Calculated properties

## Sc2AlN3 [No. 139]
PET-OMAD-S (machine-learned potential) results
volume: 10.3 Å³/atom

## Cu2RhAg [No. 156]
DFT-PBEsol results
volume: 13.4 Å³/atom

## ScCu2 [No. 139]
DFT-PBE results
volume: 15.3 Å³/atom

## L21 TiFe2Sn
DFT-PBEsol results
volume: 13.2 Å³/atom
experiment: volume = 13.96 Å³/atom (diffraction)

## FeSi-type PdAl
optB86b-vdW results
volume: 14.5 Å³/atom

## alpha-tantalum hemicarbide [No. 164]
SevenNet-0 (machine-learned potential) results
volume: 14.0 Å³/atom
experiment: volume = 13.77 Å³/atom (293 K, diffraction)

## CsCl-type rubidium chloride
PET-OMAD-S (machine-learned potential) results
volume: 29.4 Å³/atom
experiment: RbCl (Fm-3m): volume = 35.63 Å³/atom (diffraction)

## Sc3AgN [No. 221]
DFT-PBEsol results
volume: 16.8 Å³/atom